r2SCAN gives manganese silicide (Mn3Si) [#223] a magnetic moment of 1.26 Bohr magnetons per atom.

LDA predicts that MnTlSn [I4mm] has a magnetic moment of 1.15 Bohr magnetons per atom.

r2SCAN predicts that the Ti-Ag compound TiAg3 [#194] has a magnetic moment of 0.41 Bohr magnetons per atom.

PBEsol gives rubidium rhodium oxide (Rb4RhO4) [#12] a magnetic moment of 0.33 Bohr magnetons per atom.

LDA gives V2ZrS5Te [#156] a magnetic moment of 0.15 Bohr magnetons per atom.

r2SCAN predicts that FePdPt2 [P4/mmm] has a magnetic moment of 1.17 Bohr magnetons per atom.

r2SCAN gives the Mn-Bi compound Mn2Bi [#129] (remark: not the ground state) a magnetic moment of 2.62 Bohr magnetons per atom.

HSE06 predicts that Eu4O4SeS [#12] has a magnetic moment of 2.40 Bohr magnetons per atom.

r2SCAN predicts that the Ni-Al compound Ni7Al [#139] (under biaxial strain of -1.5% in the (100) plane) has a magnetic moment of 0.46 Bohr magnetons per atom.

HISS predicts that rubidium lithium molybdenum fluoride (Rb2LiMoF6) [#225] has a magnetic moment of 0.30 Bohr magnetons per atom.

PBEsol+SOC gives full-Heusler MnCo2Sn (strained +2.25% in shear between [110] and [001]) a magnetic moment of 1.26 Bohr magnetons per atom. In the lab, unstrained MnCo2Sn (Fm-3m) shows a saturation moment per atom of 1.27 μB (saturation magnetisation).

OFR2 gives CrAu3 [Pm-3m] (remark: not the ground state) a magnetic moment of 0.00 Bohr magnetons per atom.

LDA (VWN) predicts that the Co-Ni-Cu compound CoNi3Cu2 [#10] has a magnetic moment of 0.49 Bohr magnetons per atom.

rVV10 gives VCu3 [Pm-3m] a magnetic moment of 0.75 Bohr magnetons per atom.

r²SCAN+rVV10 predicts that TiPt2Se4Te2 [#164] (uniaxial strain ∥ [11-20]: -1%) has a magnetic moment of 0.03 Bohr magnetons per atom.

PBEsol+SOC predicts that rhombohedral BiFeO3 [R3c] (-1.5% uniaxial strain along [0001]) has a magnetic moment of 0.00 Bohr magnetons per atom. As measured, BiFeO3 (perovskite) has a saturation moment per atom of 0.01 μB (in a saturating field, 5 K, weak ferromagnetism of canted antiferromagnet, epitaxial film, SQUID magnetometry).

HSE06 predicts that Cd4MnSe2Te3 [#44] (remark: not the ground state) has a magnetic moment of 0.50 Bohr magnetons per atom.

HSE06 gives Mg2Sc2MoWO8 [C2/m] (+1.5% uniaxial strain along [010]) (remark: not the ground state) a magnetic moment of 0.00 Bohr magnetons per atom.

PBEsol predicts that FeRh2In [P4/mmm] (-4.5% uniaxial strain along [100]) has a magnetic moment of 1.05 Bohr magnetons per atom.

LC-ωPBE predicts that CuSiO3 [#51] (+3% [010] uniaxial strain, lateral dimensions fixed) (remark: not the ground state) has a magnetic moment of 0.20 Bohr magnetons per atom.

r²SCAN+rVV10 predicts that chromium selenide (CrSe2) [#63] has a magnetic moment of 0.00 Bohr magnetons per atom.

SCAN predicts that the Mn-Fe-Ni-Ga compound MnFeNiGa [#216] (at p = 10 GPa) has a magnetic moment of 1.01 Bohr magnetons per atom. Measurements on MnFeNiGa (F-43m) at ambient pressure find a saturation moment per atom of 0.8625 μB (5 K, SQUID magnetometry).

PBEsol gives the Mg-Ti-Sn compound Mg5TiSn2 [#21] a magnetic moment of 0.11 Bohr magnetons per atom.

PBEsol predicts that the Lu-Ni compound LuNi [#221] (fixed ScNi cell) has a magnetic moment of 0.00 Bohr magnetons per atom.

TM predicts that 1T-VTe2 (strained +4.5% in shear between [1-100] and [11-20]) has a magnetic moment of 0.41 Bohr magnetons per atom.

HSE06 gives yttrium chromium fluoride (YCrF6) [#148] (under biaxial strain of -3% in the (0001) plane) a magnetic moment of 0.38 Bohr magnetons per atom.

r2SCAN gives MnFePt [Imm2] (on the lattice of MnFeNi) a magnetic moment of 2.07 Bohr magnetons per atom.

HSE06 predicts that TaCrSiC3 [#156] (fixed TaMoSiC3 cell) has a magnetic moment of 0.45 Bohr magnetons per atom.

r²SCAN+rVV10 gives Ba2MnZn2As2O2 [#139] (under biaxial strain of +1% in the (001) plane) a magnetic moment of 0.54 Bohr magnetons per atom.

BEEF-vdW gives RuNiCu [P4mm] a magnetic moment of 0.11 Bohr magnetons per atom.

PBEsol predicts that the Ni-Au compound Ni7Au [#225] has a magnetic moment of 0.50 Bohr magnetons per atom.

LDA gives chromium tungsten antimonide (CrW3Sb8) [#89] (remark: not the ground state) a magnetic moment of 0.20 Bohr magnetons per atom.